Calculated properties

Task: estimate the r2SCAN+rVV10 result for Hf3TiC2N2 (space group P-6m2).
Answer: atomic volume 11.5 Å3/atom

Q: What does AM05 give for cesium strontium hydride (Cs2SrH4) (space group I4/mmm)?
A: The calculated E_g (direct) is 2.769 eV.

Q: What does DFT (PBEsol) give for MgCdZnTe2Se (space group C2)?
A: The bulk modulus B_0 is 45 GPa.

Task: estimate the DFT-LDA result for NaGeAs (space group P63mc) (on the lattice of NaGeP).
Answer: calculated E_g (direct) 1.214 eV

Task: estimate the M06-HF result for strontium lead bromide (SrPbBr4) (space group P2/m).
Answer: calculated bandgap energy 9.12 eV

Q: What does HSE06 hybrid DFT give for strontium nickel fluoride (SrNiF6) (space group R-3m) (-1.5% isotropic strain within the (11-20) plane)?
A: The calculated E_g (direct) is 3.752 eV.

Task: estimate the DFT (PBEsol) result for GdCuO2 (space group P63/mmc) (at 1.5 GPa).
Answer: volumetric strain -1.210 %

Task: estimate the r2SCAN meta-GGA result for zinc cadmium aluminum selenide (Zn2CdAl2Se6) (space group P1).
Answer: mean bond length at the Cd site for 4-fold coordination 2.637 Å

Task: estimate the r2SCAN meta-GGA result for PTaO4 (space group Cm).
Answer: heat of formation -2.25 eV/atom

Task: estimate the DFT-LDA result for 1T-ZrTe2 (space group P-3m1) (uniaxial ε_[1-100] = +4.5%, ε_⊥ = 0).
Answer: density of electronic states g(E) within roughly 0.2 eV on either side of the Fermi level 0.299 states/eV per atom, average electron speed at the Fermi level 3.704 10⁵ m/s, elastic strain energy 14.36 meV per atom and uniaxial stress (+ tensile, − compressive) 3.484 GPa

In the lab, unstrained SiP (Cmc21) shows a volume of 20.64 Å³/atom (293 K, diffraction).
Task: estimate the rev-vdW-DF2 result for SiP (space group R3m) (uniaxial strain ∥ [1-100]: +2%).
Answer: atomic volume 20.7 Å3/atom

Q: What does HSE06 hybrid DFT give for Sr6S5Se (space group C2/m) (+2.25% isotropic strain within the (001) plane)?
A: The atomic volume is 28.8 Å3/atom.

Task: estimate the r2SCAN0 result for strontium vanadium oxide (SrV2O6) (space group C2/m) (biaxially strained by +2.4% in the (010) plane, cell otherwise fixed).
Answer: calculated bandgap energy 5.24 eV

Task: estimate the EAM (force field) result for PtCo2Pd intermetallic (space group P4mm).
Answer: atomic volume 13.0 Å3/atom

Q: What does EAM (force field) give for Al2AgCu5 intermetallic (space group P4/mmm)?
A: The polycrystalline shear modulus in the Voigt-Reuss-Hill approximation is 27.45 GPa, the E_Hill is 76.00 GPa, the elastic stiffness constant C11 is 136.1 GPa, the elastic stiffness constant C12 is 93.36 GPa, the elastic stiffness constant C13 is 102.8 GPa and the elastic stiffness constant C33 is 116.6 GPa.

Task: estimate the MACE-MPA-0 (machine-learned potential) result for Ta5Pd2 intermetallic (space group I4/mmm) (+2.4% isotropic strain within the (001) plane) (remark: without LO-TO splitting).
Answer: maximum zone-center phonon frequency (no LO-TO splitting) 145 1/cm

Q: What does WC give for AgGaGeSe4 (space group I-4)?
A: The heat of formation is -0.35 eV/atom.

Task: estimate the PET-OMat-S (machine-learned potential) result for Cd3Al3Bi3SeS2 (space group Cm).
Answer: atomic volume 30.5 Å3/atom

Q: What does r2SCAN meta-GGA give for indium silicide (InSi2) (space group R-3m)?
A: The bulk resistivity at room temperature is 22.1 μΩ-cm.

Q: What does r2SCAN meta-GGA give for CaAlLaGa intermetallic (space group F-43m) (with the lattice vectors of CaMgLaGa)?
A: The electron-phonon mass enhancement parameter λ is 0.687 and the electronic mean free path ℓ at 300 K is 3.923 nm.

Measurements on unstrained V2O5 (Pmmn) find a smallest direct gap of 2.3 eV (powder, diffuse reflectance).
Q: What does DD-PBE0 give for B-V2O5 (space group C2/c) (+3% shear strain between [001] and [010])?
A: The calculated E_g (direct) is 2.554 eV.

Task: estimate the DFT (PBEsol) result for AgCu2Sn4 intermetallic (space group R-3m).
Answer: frequency of the lowest Γ-point optical mode (negative values denote imaginary frequencies) 57.38 1/cm

Q: What does DFT (PBEsol) give for ZrWNb2 intermetallic (space group Fm-3m)?
A: The bulk modulus B_0 is 183 GPa.

Experimentally, CaCuSb (P63/mmc) has a volume of 23.29 Å³/atom (diffraction).
Q: What does MS0 give for calcium copper antimonide (CaCuSb) (space group P63/mmc)?
A: The atomic volume is 23.3 Å3/atom.